Simulation summary

1. orthorhombic SiSn (space group Pmma, orthorhombic): WC calculated band gap 0.00 eV
2. tetragonal GaIn4As2Sb3 (space group I-4m2, tetragonal): SevenNet-0 (machine-learned potential) lowest optical phonon at the zone centre (negative if imaginary) 32.19 cm⁻¹
3. hcp Ag (space group P63/mmc), -3% biaxial strain in the (0001) plane, other dimensions held: PET-OMat-S (machine-learned potential) (remark: without LO-TO splitting) highest zone-center phonon frequency 176 cm⁻¹
4. orthorhombic GaIn3S4 (space group Cmmm, orthorhombic): WC density of states within about 0.2 eV of the Fermi level 0.344 states/eV per atom
5. tetragonal NbFeBa2O6 (space group P4/mmm, tetragonal): AM05 calculated band gap 0.00 eV
6. hexagonal VBiSe4 (space group P-6m2, hexagonal), [11-20]–[0001] shear strain: +4.5%: DFT (LDA) net magnetic moment 0.15 μB per atom
7. tetragonal AlScN2 (space group P4/mmm, tetragonal), biaxially strained by -1.6% in the (110) plane: DFT (LDA) (remark: without LO-TO splitting) highest zone-center phonon frequency 693 cm⁻¹
8. ilmenite-type MgGeO3 (space group R-3): DFT-PBEsol density 4.922 g/cm³, mean distance to the nearest neighbour 1.902 Å, lattice constant a 4.962 Å, lattice constant c 13.76 Å, mean distance from the Ge site to its 6 nearest neighbours 1.916 Å [experimental value: density 4.97 g/cm³ (ilmenite), a = 4.94, c = 13.76 Å (hexagonal, single crystal)]
9. tetragonal BiAsS4 (space group I4_1/a, tetragonal): DFT-PBEsol formation energy -0.02 eV per atom
10. InAlB2Sb4 (space group Cm): DFT-PBEsol volume 24.5 Å³ per atom
11. Sc2InGaSe6 (space group P-6m2): MACE-MPA-0 (machine-learned potential) elastic constant C44 22.33 GPa, Poisson's ratio (Hill average) 0.392, longitudinal speed of sound in a polycrystal 3.902 km/s, transverse speed of sound in a polycrystal 1.646 km/s, elastic Debye temperature 186.7 K
12. trigonal Pb2SeTe (space group P3m1, trigonal): MACE-MPA-0 (machine-learned potential) (remark: without LO-TO splitting) highest zone-center phonon frequency 110 cm⁻¹
13. NiPO3, two-dimensional structure: hybrid DFT (HSE06) (remark: not the ground state) electron affinity 4.39 eV
14. orthorhombic InMn3Ti3Sb (space group Amm2, orthorhombic), biaxially strained by +1.6% in the (001) plane: PET-OMat-S (machine-learned potential) energy relative to the unstrained cell 4.412 meV/atom, mean in-plane stress, positive in tension 2.656 GPa
15. monoclinic Pb2CGe (space group Cm, monoclinic), biaxially strained by -1% in the (100) plane: PET-MAD-S 1.6 (machine-learned potential) volume 24.2 Å³ per atom
16. Ni: DFT (LDA) density of states within about 0.2 eV of the Fermi level 1.653 states/eV per atom, mean Fermi velocity 2.835 10⁵ m/s, spin polarisation near the Fermi level -78.30 %, shear modulus (Hill average) 111.8 GPa, Young's modulus (Hill average) 292.0 GPa, elastic constant C11 343.2 GPa [experimental value: shear modulus 80 GPa, Young's modulus 207 GPa (bulk), C11 246.5 GPa (single crystal, 293 K, adiabatic)]
17. cubic HfSrO3 (space group Pm-3m, cubic): PET-OMAD-S (machine-learned potential) energy relative to the P4mm structure 1.02 meV/atom
18. orthorhombic Zn6B2C3O3 (space group Pmm2, orthorhombic): DFT (LDA) density of states within about 0.4 eV of the Fermi level 0.173 states/eV per atom
19. rhombohedral CrAgTe2 (space group R3m, rhombohedral), biaxially strained by +2% in the (0001) plane: DFT-PBE calculated band gap 0.00 eV
20. tetragonal Pt2AgTi (space group P4/mmm, tetragonal): DFT-PBE formation energy -0.46 eV per atom
21. orthorhombic Ti3TaSi4 (space group Pmmm, orthorhombic), (100)-plane biaxial strain: +2.4%, cell clamped out of plane: DFT (LDA) density of states within about 0.2 eV of the Fermi level 0.601 states/eV per atom, energy relative to the unstrained cell 16.46 meV/atom, mean in-plane stress, positive in tension 7.630 GPa
22. fct PtFe: DFT-PBE density of states within about 0.2 eV of the Fermi level 0.618 states/eV per atom, spin polarisation near the Fermi level -36.55 %, largest spin moment on one atom 2.832 μB [experimental value: ordered moment 2.8 μB (for Fe, by neutron diffraction, on a bulk sample)]
23. cubic Al3Te4 (space group Fd-3m, cubic): PET-MAD-S 1.6 (machine-learned potential) shear modulus (Hill average) 23.22 GPa, Young's modulus (Hill average) 60.84 GPa, elastic constant C11 72.40 GPa, elastic constant C12 43.96 GPa, elastic constant C44 32.24 GPa, Poisson's ratio (Hill average) 0.310
24. monoclinic Zr2ZnMgO6 (space group Cm, monoclinic): rSCAN (remark: doubtful: it includes the strain energy of another functional's geometry) formation energy -3.10 eV per atom